DFT results

## Ba<sub>5</sub>CdTa<sub>36</sub>O<sub>96</sub> in C2, No. 5
r2SCAN meta-GGA results
formation energy: -3.12 eV per atom

## LaRhIn in P-62m
r2SCANh results
formation energy: -0.88 eV per atom

## moncheite (platinum ditelluride)
rev-vdW-DF2 results
formation energy: -0.38 eV per atom
lab value: formation enthalpy -81 kJ/mol (powder, 298.15 K, calorimetry)

## ScAlGe in Cmcm, No. 63
r2SCAN meta-GGA results
formation energy: -0.64 eV per atom

## RbSm<sub>2</sub>CuSe<sub>4</sub> in Cmcm, No. 63
r2SCAN meta-GGA results
formation energy: -1.77 eV per atom

## Pt<sub>3</sub>ZrC<sub>32</sub>S<sub>16</sub>F<sub>48</sub> in P-1, No. 2
r2SCAN+D4 results
formation energy: -1.11 eV per atom

## Sn<sub>3</sub>Se<sub>4</sub> in R-3m, No. 166
r2SCAN+rVV10 results
formation energy: -0.42 eV per atom

## Sr<sub>3</sub>PtBi<sub>2</sub> in Pnma, No. 62
r2SCAN+rVV10 results
formation energy: -1.02 eV per atom

## Ca<sub>3</sub>LaP<sub>3</sub> in R3c, No. 161
r2SCANh results
formation energy: -1.50 eV per atom

## Sc<sub>4</sub>SbTe<sub>3</sub> in R-3m, No. 166
r2SCAN+rVV10 results
formation energy: -1.27 eV per atom

## Nb<sub>3</sub>Rh<sub>7</sub> in C2/m, No. 12
r2SCAN+rVV10 results
formation energy: -0.54 eV per atom

## NiRhAs6 in C2/m
r2SCAN meta-GGA results
formation energy: -0.32 eV per atom

## SnC<sub>6</sub>P<sub>2</sub>H<sub>18</sub>Cl<sub>4</sub> in P2<sub>1</sub>/c, No. 14
r2SCAN+rVV10 results
formation energy: -0.42 eV per atom

## Y<sub>6</sub>MoO<sub>12</sub> in R-3, No. 148
r2SCAN meta-GGA results
formation energy: -3.56 eV per atom

## YSc<sub>2</sub>Te in Pnma, No. 62
r2SCAN meta-GGA results
formation energy: -0.57 eV per atom

## CaPbTe<sub>2</sub> in R-3m, No. 166
optB86b-vdW results
formation energy: -1.03 eV per atom